crystal	symmetry	system	functional	result	measured
wurtzite cadmium(II) telluride	P6_3mc	at 4 GPa	hybrid DFT (HSE06)	calculated smallest direct gap 1.846 eV	CdTe (P63mc): band gap = 1.47 eV (film, UV-Vis absorption)
rhombohedral lithium metaniobate	R3c	at 6 GPa	rMS-RPBEl	calculated smallest direct gap 4.005 eV	LiNbO3 (R3c) at ambient pressure: smallest direct gap = 3.9 eV (single crystal, 298 K, direct transition)
rhombohedral CdTlAs3O6	R3	-	HSE03	calculated smallest direct gap 3.825 eV	-
trigonal MgHgS2	P3m1	-	DFT (LDA)	calculated smallest direct gap 0.765 eV	-
orthorhombic Li2SiSSe2	Imm2	on the lattice of Li2GeSSe2	hybrid DFT (HSE06)	calculated smallest direct gap 1.354 eV	-
trigonal KNaHfF6	P312	-	hybrid DFT (HSE06)	calculated smallest direct gap 9.348 eV; shear modulus (Hill average) 10.59 GPa; Young's modulus (Hill average) 27.25 GPa; elastic constant C11 44.75 GPa; elastic constant C12 21.85 GPa; elastic constant C13 13.10 GPa	-
tetragonal Ga2SiTe	I-42d	+2% uniaxial strain along [001]	DFT (r2SCAN)	calculated smallest direct gap 1.288 eV	-
Sr2CaO3	P-3m1	-	DFT (PBEsol)	calculated smallest direct gap 3.374 eV	-
triclinic C4F12P2	P-1	at 0.5 GPa	HSE06+D3(BJ)	calculated smallest direct gap 5.315 eV	-
rhombohedral ZnAlSbS	R3m	-	MGGAC	calculated smallest direct gap 0.799 eV	-
rhombohedral CdZn6S7	R3m	+3.6% shear strain between [11-20] and [0001]	DFT (r2SCAN)	calculated smallest direct gap 2.119 eV	-
rhombohedral YGaCO	R-3m	on the lattice of ScGaCO	hybrid DFT (HSE06)	calculated smallest direct gap 2.445 eV	-